DFT results

Calculations on a Ca substitutional on Sr (Ca_Sr) in GaCuNiSr (#160) (sublattice concentration 1/8) with PBEsol yield a near-Fermi-level density of states (DOS, window half-width ≈ 0.4 eV) of 0.530 states/eV per atom.
With r2SCAN, we obtain for AlZn3Pd4Sr2 (#115) an a of 4.310 angstrom and a lattice parameter c of 10.57 angstrom.
In experiments on undoped BP (phase not stated), the band gap is 2.1 eV (indirect, approximate). Calculations on Pd substituting for B in wurtzite BP (P63mc) (1 in 36) with HSE06 (remark: doubtful) yield a theoretical largest energy gap near the Fermi level of 0.353 eV.
With r2SCAN, we obtain for the (100) surface of RbCu2I3 (Pnma) (13.9 Å film) an electron affinity χ of 1.87 eV.
Calculations on the (110) surface of TaW2Mo (F-43m) (4.5 Å film) with HISS+SOC yield a theoretical energy band gap of 0.00 eV.
With PBEsol, we obtain for the (010) surface of CuAgCs2O4 (#38) (t_film = 7.8 Å) an E_vac − E_VBM of 3.77 eV.
With HISS, we obtain for the (010) surface of TiV2C2 (Immm) (6.0 Å film) a near-Fermi-level density of states (DOS, window half-width ≈ 0.2 eV) of 0.365 states/eV per atom.
With HSE06, we obtain for the (010) surface of GdSr2O4 (#55) (t_film = 5.0 Å) (remark: doubtful) an electron affinity χ of 3.50 eV.
Calculations on the (010) surface of Ga4N3As (Cm) (5.0 Å film) with HSE06 yield a theoretical min. direct gap of 1.826 eV.
With PET-MAD-S 1.6 (machine-learned potential), we obtain for YNa2KBr6 (#146) a mean atomic volume of 33.3 Å³ per atom.
Calculations on a neutral O vacancy (V_O) (next to 3 Sc and 1 Zn) in ZnSc4MgO8 (#160) (28-site supercell) with PBEsol yield a theoretical largest energy gap near the Fermi level of 1.657 eV and a theoretical E_LUMO − E_HOMO of 1.657 eV.
Calculations on Ba2Ir2S3O (Pm) with vdW-DF-cx yield a near-Fermi-level density of states (DOS, window half-width ≈ 0.4 eV) of 0.437 states/eV per atom.
Calculations on the (11-20) surface of InZnF6 (#148) (t_film = 10.5 Å) with mTASK yield a work function Φ of 10.27 eV.
With r2SCAN+rVV10, we obtain for a neutral Al vacancy (V_Al) (site 5 of 5) in Al5Ru8Ti3 (#107) (pure-element reservoirs, 32-atom supercell) (remark: doubtful: it includes the strain energy of another functional's geometry) an energy of formation of 4.76 eV.
With r2SCAN+rVV10, we obtain for a Pb substitutional on Rh (Pb_Rh) in RhZnScO4 (#74) (sublattice concentration 1/4) (remark: doubtful: the moment doesn't fit the electron count, so bands are partly filled on this k-mesh) a theoretical E_LUMO − E_HOMO of 0.000 eV.
Experiment gives Al2GdSi2 (P-3m1) a volume of 20.26 Å³/atom (diffraction). Calculations on Al2GdSi2 (#164) with PBEsol yield a mean atomic volume of 19.8 Å³ per atom.
With HSE03, we obtain for the (100) surface of CdZn4O5 (I-4) (7.3 Å film) (remark: doubtful: it includes the strain energy of another functional's geometry) a surface energy σ of 1.46 J m-2.
Calculations on the (10-10) surface of Sn2Ga3FeSc3 (#189) (t_film = 6.0 Å) with r2SCAN+rVV10 yield a surface energy σ of 1.18 J m-2.
When MoWS2Se2 (alloy, P63/mmc) is measured, the optical gap is 1.74 eV (nanostructure, UV-Vis absorbance). With vdW-DF3-opt2, we obtain for an ultrathin sheet of MoWS2Se2 (#12) (1-layer) a theoretical min. direct gap of 1.694 eV.
Calculations on a Hg substitutional on Cd (Hg_Cd) in CdBeGe2P4 (#82) (sublattice concentration 1/5) with PBEsol yield a substitution energy E_sub of 0.33 eV.
Calculations on PbLa2O5 (#55) with MACE-MPA-0 (machine-learned potential) yield a mean atomic volume of 14.4 Å³ per atom.
With HSE06, we obtain for the (10-11) surface of Ca3N2 (P-3m1) (8.9 Å film) a surface energy σ of 0.73 J m-2.
With HISS, we obtain for InNiNb4C2 (#187) a near-Fermi-level density of states (DOS, window half-width ≈ 0.2 eV) of 0.309 states/eV per atom.
With r2SCAN, we obtain for Ag3Cd2HgP3S12 (C2) an electron effective mass of 0.32 m_0.